Ba6As2PN (space group P21/c, No. 14); DFT-HSE06; theoretical least direct gap: 1.24 eV; theoretical band gap with spin-orbit coupling: 1.23 eV
HfTaNb6 (space group Amm2); DFT-r2SCAN; interband ε2 (3 eV): 17; interband ε2 (5 eV): 18
BaNb2O3(PO4)2 (space group R-3c); GW (G0W0@r2SCAN); theoretical least direct gap: 5.04 eV; quasiparticle weight at valence top: 0.77; quasiparticle weight at conduction bottom: 0.78; theoretical band gap with spin-orbit coupling: 5.01 eV; theoretical least direct gap with spin-orbit coupling: 5.01 eV [experimental value: BaNb2O3(PO4)2 (R-3m): band gap = 3.55 eV (powder, UV/Vis spectroscopy)]
PdPTe (space group Pbcn, No. 60); r2SCAN+rVV10; electron mass (along c): 0.43 m_e; electron mass (along b): 0.79 m_e; electron mass (along a): 1.6 m_e
Ti2NbPt (space group Ama2, No. 40); DFT-r2SCAN; plasma frequency: 2.98 eV; rms Fermi velocity: 3.07 ×10⁵ m/s; resistivity times mean free path: 18.2 ×10⁻¹⁶ Ω m²; lowest plasma frequency: 2.86 eV; highest plasma frequency: 3.20 eV; resistivity times mean free path along best axis: 17.3 ×10⁻¹⁶ Ω m²
Rb2MgPd2O6 (space group C2/m, No. 12); DFT-r2SCAN; electron mass (at 17° from [10−1]): 1.2 m_e; electron mass (along b): 1.7 m_e; electron mass (at 4° from [101]): 6.0 m_e
Sc2PdSi2 (space group C2/m); DFT-HSE06; sizes of the largest moments within atomic spheres (Sc): 0.18 μB
BaAu3Si (space group R3m, No. 160); DFT-r2SCAN; interband ε2 (3 eV): 12; interband ε2 (5 eV): 6.0